CaF2, (010) film, about 8 Å thick / PBE0@PBE / E_vac − E_CBM 1.5 eV
(11-20) NaSnP surface in P6_3mc, 3.9 Å film / TPSS / E_vac − E_CBM 2.9 eV
(110) Na2PS3 surface in C2/m, 16.7 Å film / HSE06@PBE / E_vac − E_CBM 1.8 eV
(11-20) HgZn2Te3 surface in P3m1, 6.6 Å film / HSE06@PBE / E_vac − E_CBM 3.4 eV
zinc telluride (ZnTe), (10-10) slab, about 11 Å thick, with Se for the outermost Te / PBEsol / E_vac − E_CBM 3.9 eV
(11-20) Be3ZnS2Se2 surface in R3m, 9.0 Å film / PBEsol / E_vac − E_CBM 3.8 eV
ordered PtSe0.25S1.75 in P3m1, two-dimensional crystal, 2 layers / HSE03 (remark: doubtful) / E_vac − E_CBM 4.8 eV
(11-20) InBAsBi surface in R3m, 4.1 Å film / WC / E_vac − E_CBM 3.9 eV
In5GaSe6 in Cm, two-dimensional crystal, 2 layers / r2SCAN+D3(BJ) (remark: doubtful) / E_vac − E_CBM 4.5 eV
(11-20) Mg2AsI surface in P3m1, 6.2 Å film / PBEsol / E_vac − E_CBM 4.1 eV
ε-indium monoselenide, two-dimensional crystal, 3 layers / HSE06@PBE / E_vac − E_CBM 4.5 eV; vs expt.: InSe (layered, R3m): electron affinity 4.45 eV (few layers)
BiSbS3 in P2_1/m, two-dimensional crystal, 2 layers / LDA / E_vac − E_CBM 5.3 eV
Hf3S3Te2Se in P31m, two-dimensional crystal, 1 layer / PBE / E_vac − E_CBM 4.7 eV
sodium sulfide (Na2S), (111) slab, about 11 Å thick, with Ag for the outermost Na / BLYP / E_vac − E_CBM 4.1 eV
W3S3TeSe2 in Cm, sheet, 1 layer / rev-vdW-DF2 (remark: doubtful) / E_vac − E_CBM 4.5 eV
2H-tungsten disulfide in P6_3/mmc, two-dimensional crystal, 2 layers / r2SCAN / E_vac − E_CBM 4.0 eV; vs expt.: WS2 (R3m): electron affinity 3.62 eV (film, 1 layer, inverse photoemission with UPS)
YScInN3, (010) slab, about 7 Å thick (on the ordered crystal's own axes), with Lu for the outermost Y / rev-vdW-DF2 / E_vac − E_CBM 3.2 eV
Bi2BrI5 in Cm, sheet, 1 layer / PBE+D3(BJ) (remark: doubtful) / E_vac − E_CBM 4.0 eV
1T-tin diselenide, two-dimensional crystal, 4 layers / PBE+D3(BJ) / E_vac − E_CBM 5.3 eV; vs expt.: SnSe2 (P-3m1): electron affinity 5.18 eV (n-type)
BiSbTe3 in P2_1/m, two-dimensional crystal, 2 layers / PBE+D3(BJ) / E_vac − E_CBM 4.3 eV
(110) zinc-blende cadmium selenide surface, 11.0 Å film / MS2 / E_vac − E_CBM 4.3 eV; vs expt.: CdSe (P63mc): electron affinity 4.95 eV (approximate value)
cubic Ag2O in Pn-3m, (111) surface, 8.1 Å film / LDA / E_vac − E_CBM 5.0 eV
BiSb7S6Se6, two-dimensional crystal / HSE06 (remark: doubtful) / E_vac − E_CBM 4.4 eV
(11-20) CuPt-ordered In0.5Ga0.5Sb surface, 11.4 Å film / LDA / E_vac − E_CBM 4.2 eV